Computed values

ZrSn2S2Se4 in Cm by PET-OMat-S+D3(BJ) (machine-learned potential) => ΔH_f -0.73 eV atom⁻¹
BiTe in P6_3/mmc by GGA-PBEsol => ΔH_f -0.06 eV atom⁻¹ [experiment: BiTe (P-3m1): formation enthalpy = -34 kJ/mol, or -0.1762 eV/atom (298 K, EMF of concentration cells)]
In2Al4P3Sb3 in P-4m2, using the Ga2Al4P3Sb3 cell parameters by HSE => calculated energy gap 1.09 eV
In4AlN2Sb3 in Imm2 by GGA-PBEsol (remark: without LO-TO splitting) => highest optical phonon frequency at Γ 612 1/cm
CsRb2Ag3As2 in R-3m by PET-MAD-S 1.6 (machine-learned potential) => ΔH_f -0.45 eV atom⁻¹
Zr6TiV3Ag2 in Cmmm by GGA-PBEsol (remark: doubtful) => ΔH_f 0.06 eV atom⁻¹
YbIn2O4 in C2/m, shear strain of +3% between the [0001] and [1-100] directions by HSE (remark: 4f levels left out) => calculated energy gap 1.91 eV
BePb3S4 in I-42m by LDA (remark: doubtful: the gap is so narrow that the bands may be inverted) => harmonic average of the effective mass of holes over crystal directions 0.479 m_e
MgCd2ZnSe4 in P-42m by r²SCAN => ΔH_f -0.95 eV atom⁻¹
MgCd3TeSe3 in R3m by MACE-MPA-0 (machine-learned potential) => ΔH_f -0.72 eV atom⁻¹
YPt7 in Fm-3m by r²SCAN => V/N 16.2 A^3/atom
FeSbO4 in I4_1md, +2.4% (001) biaxial strain, out-of-plane dimension fixed by HSE03 => net magnetic moment μ 0.00 Bohr magnetons per atom
YbRuIn2 in Cmcm by r²SCAN => calculated density 9.758 g/cm³, average nearest-neighbor distance ⟨d_NN⟩ 2.792 angstrom, lattice parameter a 3.683 angstrom, lattice constant b 10.41 angstrom, unit cell dimension c 8.942 angstrom, mean distance between the ruthenium site and the 9 closest atoms 2.854 angstrom
Be2CuAlTe4 in I-42m by GGA-PBEsol => static dielectric constant ε_0 10.1
palmierite-type Sr3V2O8, uniaxially strained by +0.75% along [1-100] by MS0 => calculated energy gap 4.14 eV [experiment: unstrained Sr3V2O8 (rhombohedral, R-3m): optical gap = 3.85 eV (fundamental absorption boundary, optical absorption)]
ZrTeSe2 in Pm by r2SCAN+D3(BJ) => ΔH_f -1.08 eV atom⁻¹
Co2Pd5Ni5 in C2/m by r2SCAN+rVV10 => average DOS within approximately ±0.4 eV of the Fermi level 0.983 states/eV per atom, spin polarization ratio near the Fermi energy -72.50 %, max. atomic spin moment m_s 2.151 μB
Ti2Ru in P-3m1 by MACE-MPA-0 (machine-learned potential) => bulk modulus B_0 173 GPa
ZrTe3 in Cmcm, pressurized to 4.5 GPa by vdW-DF => average DOS within approximately ±0.2 eV of the Fermi level 0.316 states/eV per atom
NpBr3 in P6_3/m, (0001) biaxial strain, ε = +0.8% by HSE => net magnetic moment μ 1.00 Bohr magnetons per atom
C13H6S12 in P-1 by HSE06+D3 => lattice parameter a 6.547 angstrom, lattice constant b 9.397 angstrom, unit cell dimension c 17.39 angstrom, calculated density 1.840 g/cm³, average nearest-neighbor distance ⟨d_NN⟩ 1.422 angstrom, minimum first-shell coordination distance d_min of S 1.728 angstrom
Mg3ZnO4 in Cmmm by GGA-PBEsol => calculated energy gap 3.33 eV
CaMn2As2 in P4/nmm by r²SCAN (remark: not the ground state) => spin polarization ratio near the Fermi energy -48.41 %, max. atomic spin moment m_s 4.163 μB
GeSeTe in Immm, pressurized to 4.5 GPa by r2SCAN+D3(BJ)-ATM => average DOS within approximately ±0.2 eV of the Fermi level 0.208 states/eV per atom
C6H14N4O6 in P2_1/c, (100) biaxial strain, ε = +1.5% by HSE06+D3 (remark: doubtful) => electron effective mass 7.20 m_e
Cd6InSb in I4/mmm by GGA-PBEsol => calculated density 8.197 g/cm³, average nearest-neighbor distance ⟨d_NN⟩ 2.853 angstrom, lattice parameter a 5.649 angstrom, mean distance between the cadmium site and the 10 closest atoms 3.114 angstrom
TiTaNiAl5 in P2 by PET-OMat-S (machine-learned potential) => lowest q = 0 optical phonon frequency ν_opt (minus sign if imaginary) 97.09 1/cm
Ni2AuBi in F-43m by MACE-MPA-0 (machine-learned potential) => V/N 17.2 A^3/atom
Ta2SnTe3S3 in Cm by rev-vdW-DF2 => ΔH_f -0.59 eV atom⁻¹
W2Mn3Au in P63/mmc by GGA-PBEsol => V/N 13.1 A^3/atom
CH7P7O4 in Pc by HSE06+D3 => V/N 14.8 A^3/atom
HfZr2TiN2 in Pm by SCAN => calculated energy gap 0.00 eV